PBE gives hexagonal CdS a V/N of 25.9 Å^3/atom. In experiments on it, the volume is 25.12 Å³/atom (diffraction). MS2 predicts that antifluorite PbMg2 (at p = 2 GPa) has a V/N of 25.4 Å^3/atom. Experimentally, PbMg2 (Fm-3m) at ambient pressure has a volume of 26.62 Å³/atom (diffraction). SevenNet-0 (machine-learned potential) predicts that HfTiO4 (P-4m2) (at 10 GPa) has a V/N of 10.0 Å^3/atom. PET-OMat-S (machine-learned potential) predicts that FeB-type TiSi (at p = 6 GPa) has a V/N of 14.4 Å^3/atom. PBE+D3(BJ) predicts that 2H-AlP has a V/N of 20.3 Å^3/atom. PET-MAD-S 1.6 (machine-learned potential) predicts that Na6SbBi (No. 187) (uniaxial strain ∥ [1-100]: +1%) has a V/N of 30.0 Å^3/atom. LDA gives ordered Ge0.25Si0.75O2 (No. 5) (biaxial ε_∥ = +1.6%, (001) plane) a V/N of 14.2 Å^3/atom. MACE-MPA-0 (machine-learned potential) predicts that LaYAl2O6 (lanthanum yttrium aluminum oxide) (No. 155) (biaxial ε_∥ = +0.75%, (10-10) plane) has a V/N of 10.9 Å^3/atom.